Compound; Space group; System; Functional; Remark; Result; expt.
(112̄0) YAlN₂ surface; R3m; 6.8 Å film; DFT-r2SCAN; -; VBM depth below vacuum 3.6 eV; -
(001) PdNi₂ surface; C2/c; 10.5 Å film; DFT-PBEsol; -; "nearest-neighbor distance averaged over all atoms 2.495 Å; separation of the film's two opposite outermost atomic planes 8.517 Å; minimum atomic pair distance r_min 2.473 Å"; -
NbSiC₂; R3m; -; LAK; -; average DOS within approximately ±0.4 eV of the Fermi level 0.381 states/eV per atom; -
Cd₂YBiO₄Br₂; Pm; -; PBE0@PBE; -; "calculated widest gap in the density of states around EF 4.695 eV; calculated energy gap between occupied and unoccupied states 4.695 eV"; -
Ag3Au2InSn2; Pm; Pd substituting for Ag (12-fold site), 16.7% Pd; LAK; doubtful; average DOS within approximately ±0.4 eV of the Fermi level 0.328 states/eV per atom; -
indium(II) sulfide (InS); P6₃/mmc; sheet, 1 layer; PBE+D3(BJ); -; ΔHf -0.5 eV atom⁻¹; -
ZrSnS4; P-3m1; Se substituting for S (site 2 of 4), 1 in 24; PBE+D3(BJ); -; "unit-cell edge length a 3.656 Å; unit cell dimension c 23.09 Å; average distance from the dopant site to its 3 nearest neighbors 2.687 Å; volume change per atom 0.664 %"; -
hafnium(IV) oxide (HfO₂); -; (001) film, about 8 Å thick, with S for the outermost O; DFT-HSE06; -; VBM depth below vacuum 7.3 eV; -
GeSiN₂O; P2₁; -; DFT-PBEsol; -; "unit-cell edge length a 5.372 Å; cell parameter along the b axis 4.988 Å; unit cell dimension c 5.388 Å; crystal density 3.726 g cm⁻³; nearest-neighbor distance averaged over all atoms 1.699 Å; lattice parameter β (conventional cell) 116.7 degrees"; -
MgCd₃Hg₂Zn₂Te₈; C2; -; PBEsol+D3(BJ); -; "hole effective mass (harmonic mean over directions) 0.162 mₑ; mixing energy relative to Cd₂HgZnTe₄ and Mg₂HgZnTe₄ in the I4̄ structure 0.076 meV/atom"; -
Na₂CdS₂; Ibam; -; DFT-PBEsol; -; "average ε∞ 4.603; directionally averaged long-wavelength refractive index 2.146"; -
Ga₄AlP₃As₂; Cm; neutral phosphorus-on-arsenic antisite defect (PAs), 30-atom cell, from the pure elements; PBE+D3(BJ); doubtful: it includes the strain energy of another functional's geometry; defect formation enthalpy ΔHf -0.1 eV; -
3R-tungsten(IV) sulfide; -; -; vdW-DF-cx; -; average volume per atom 18 Å³ per atom; volume = 17.74 Å³/atom (diffraction)
ordered W₀.₅Mo₀.₅Te₂; Cm; sheet, 2 layers; BLYP; -; calculated lowest direct band-gap energy E_dir 1.057 eV; -
InAuNiSn; P3m1; -; PET-OMat-S (machine-learned potential); -; frequency of the lowest Γ-point optical mode (negative values denote imaginary frequencies) 91.51 cm^-1; -
Al4B4N7As; Pm; C substituting for N (site 2 of 7), 7.14% C; r2SCAN+rVV10; -; "unit-cell edge length a 7.128 Å; cell parameter along the b axis 2.835 Å; unit cell dimension c 9.893 Å; mean shortest interatomic distance from the doping site 1.475 Å; volume change per atom 1.556 %"; -
Bi2InSbTe6; Cm; sheet, 2 layers; DFT (LDA); doubtful; E_vac − E_CBM 4.8 eV; -
LaYC₂I₂; Cm; -; optB88-vdW; -; average volume per atom 27 Å³ per atom; -
In₅AlGa₂Te₈; C2; -; DFT-r2SCAN; -; "mean separation ⟨d⟩ between gallium and its 4 closest neighbors 2.668 Å; mean separation ⟨d⟩ between aluminum and its 4 closest neighbors 2.981 Å"; -
ordered CdS₀.₅Se₀.₅; P3m1; -; AM05; -; calculated bandgap 0.9 eV; -
indium monoarsenide (InAs); -; (110) surface, 10.9 Å film; DFT (LDA); -; VBM depth below vacuum 5.0 eV; ionisation energy = 5.42 eV ((110) face)
Sb₂AsS₂; C2/m; neutral antimony-on-arsenic antisite defect (SbAs), 30-atom cell, from the pure elements; DFT-PBEsol; -; defect formation enthalpy ΔHf 0.2 eV; -
EuLuV₂Se₈; I4̄m2; -; DFT-PBEsol; -; "largest single-site spin moment (m_max) 6.351 μB; mixing energy relative to EuVSe₄ and LuVSe₄ in the I41/amd structure 5.823 meV/atom"; -
FePtNi6; P4/mmm; neutral Fe vacancy, 32-atom cell; DFT-PBEsol; -; "average DOS within approximately ±0.4 eV of the Fermi level 1.235 states/eV per atom; spin polarization P close to the Fermi level -54.16 %; net spin magnetisation per cell 25.01 μB; largest single-site spin moment (m_max) 2.817 μB"; -